Computed values

Formula; Space group; System; Method; Remark; Result; experiment
TiSnSi2O8; Immm; on the lattice of SnGeSi2O8; DFT-PBEsol; -; calculated minimum vertical band gap 1.873 eV; -
ordered Cd0.5Zn0.5S; P-4m2, #115; +2% [110] uniaxial strain, lateral dimensions fixed; DFT-HSE06; -; calculated minimum vertical band gap 2.280 eV; -
Mn3AgO4; R-3c; -; PBE+U; -; ΔH_f -1.43 eV per atom; -
Ba2YAg3O6; P4/mmm; -; SevenNet-l3i5 (machine-learned potential); -; V/N 17.7 Å3/atom; -
GeSi2N4; Pm, #6; biaxially strained by -2.4% in the (100) plane; DFT-PBEsol; doubtful; electron band mass 0.87 m₀; -
YO (yttrium oxide); F-43m, #216; biaxially strained by +2% in the (110) plane; CHGNet 0.3.0 (machine-learned potential); -; "strain energy per atom 2.792 meV per atom; mean in-plane stress (negative in compression) 1.228 GPa"; -
zinc blende ZnSe; F-43m, #216; biaxially strained by +1.5% in the (001) plane; DFT-PBEsol; -; calculated E_g 1.12 eV; unstrained ZnSe (zincblende, F-43m): band gap = 2.67 eV
calcite-type ZnCO3; -; -3.6% [0001] uniaxial strain, lateral dimensions fixed; DFT-PBEsol; -; "mean distance to the closest neighbouring atom 1.449 Å; shortest C nearest-neighbour distance 1.291 Å; longest C–neighbour distance in the first coordination sphere 1.291 Å"; -
413 MAX phase AlTi4N3; -; biaxially strained by -0.8% in the (0001) plane; DFT-PBEsol; -; "strain energy per atom 1.891 meV per atom; mean in-plane stress (negative in compression) -3.684 GPa"; -
CdIn2Se4 (cadmium indium selenide); Aem2, #39; -; DFT-PBEsol; -; electron band mass 0.09 m₀; CdIn2Se4 (α, P-42m): electron mass = 0.15 m_e (300 K, thermoelectric power)
GeSi4C5; Cm; +3% uniaxial strain along [010]; RPBE+D3; doubtful: it includes the strain energy of another functional's geometry; strain energy per atom 8.283 meV per atom; -
Cd5HgS6; P3m1; on the lattice of Cd5HgSe6; Stillinger-Weber (force field); -; lowest q = 0 optical phonon frequency ν_opt (minus sign if imaginary) 37.33 cm^-1; -
Ba2Mg2CoF10 (barium magnesium cobalt fluoride); C2/m, #12; -; PBE+U; -; "a-axis length 18.71 Å; lattice parameter b 6.010 Å; unit-cell edge length c 7.969 Å; ∠(a, c) of the conventional cell 111.4 deg"; -
KLuS2; R-3m; -; SevenNet-0 (machine-learned potential); -; V/N 25.2 Å3/atom; volume = 24.61 Å³/atom (301 K, diffraction)
AlB2-type HoB2; -; biaxially strained by -1% in the (0001) plane; WC; doubtful; "mean density of states in a window of roughly ±0.2 eV centred on E_F 4.569 states/eV per atom; spin polarisation in the vicinity of the Fermi level -91.84 %"; -
rutile VO2; P42/mnm, #136; -1.5% [001] uniaxial strain, lateral dimensions fixed; DFT-PBEsol; -; net spin moment 0.32 μB/atom; -
ordered Mg0.5Zn0.5O; R-3m, #166; -; HSE06@PBE; -; calculated E_g 4.17 eV; Mg0.5Zn0.5O (alloy): band gap = 4.5 eV (film, metastable solid solution)
Hf2ZrSe6 (hafnium zirconium selenide); P-3m1, #164; -; PET-OMAD-S (machine-learned potential); -; V/N 22.6 Å3/atom; -
As4P3Cl3; Pc, #7; -; PET-OMAD-S+D3(BJ) (machine-learned potential); -; V/N 21.5 Å3/atom; -
ordered AlAs0.5Sb0.5; P-4m2, #115; biaxially strained by -1% in the (001) plane; DFT-r2SCAN; -; calculated minimum vertical band gap 1.058 eV; -
MgZn2O3 (magnesium zinc oxide); C2/m, #12; biaxially strained by -1.5% in the (001) plane; rigid-ion Morse (force field); -; "strain energy per atom 5.071 meV per atom; mean in-plane stress (negative in compression) -6.044 GPa"; -
HfTi2Nb2N5 (hafnium titanium niobium nitride); R3m, #160; -; SevenNet-0 (machine-learned potential); -; "G_H 92.68 GPa; aggregate Young's modulus Y (VRH) 249.6 GPa; elastic constant C11 396.0 GPa; elastic constant C12 197.7 GPa; elastic constant C13 232.6 GPa; elastic constant C33 324.1 GPa"; -
Ca5CdO6 (calcium cadmium oxide); Cm, #8; +0.75% axial strain in the [100] direction; DFT-PBE; -; calculated minimum vertical band gap 2.516 eV; -
Al4AsSb3; Cm; at 0.5 GPa; DFT-PBEsol; -; hole effective mass (harmonic mean over directions) 0.190 m₀; -
zinc-blende GaP; F-43m; -; GFN1-xTB (tight binding); -; "G_H 39.31 GPa; aggregate Young's modulus Y (VRH) 99.03 GPa; elastic constant C11 105.5 GPa; elastic constant C12 50.31 GPa; elastic constant C44 49.80 GPa; VRH Poisson's ratio 0.260"; shear modulus = 56.5 GPa, Young's modulus = 140 GPa, C11 = 143.9 GPa (zinc blende), C12 = 62 GPa, C44 = 70.3 GPa (298 K), Poisson's ratio = 0.31 (single crystal)
AlBN2; P-6m2, #187; at 4 GPa; PBE+D3(BJ); -; "a-axis length 2.854 Å; unit-cell edge length c 6.197 Å; crystal density 2.500 g/cm³; mean distance to the closest neighbouring atom 1.648 Å; shortest Al nearest-neighbour distance 1.648 Å; longest Al–neighbour distance in the first coordination sphere 1.648 Å"; -
Ba2TiNbO6; P4/mmm; -; DFT-PBEsol; -; mean density of states in a window of roughly ±0.2 eV centred on E_F 0.197 states/eV per atom; -
Au2CuSn3 intermetallic; P63/mmc, #194; biaxially strained by -0.75% in the (0001) plane; PET-MAD-S 1.6 (machine-learned potential); -; V/N 21.3 Å3/atom; -
KFe2As2 (potassium iron arsenide); I4/mmm, #139; -; DFT-PBE; -; "mean density of states in a window of roughly ±0.2 eV centred on E_F 0.808 states/eV per atom; spin polarisation in the vicinity of the Fermi level -61.72 %; max. atomic spin moment m_s 0.991 μB"; -
rock-salt TiN; Fm-3m; -; DFT-PBEsol; without LO-TO splitting; highest Γ-point phonon frequency 535 cm^-1; -
W2Hf4SiGeO16; P-4m2, #115; -; PET-OMat-S (machine-learned potential); without LO-TO splitting; highest Γ-point phonon frequency 942 cm^-1; -
InNbS4; P-6m2; -; DFT-PBE; -; mean density of states in a window of roughly ±0.2 eV centred on E_F 0.973 states/eV per atom; -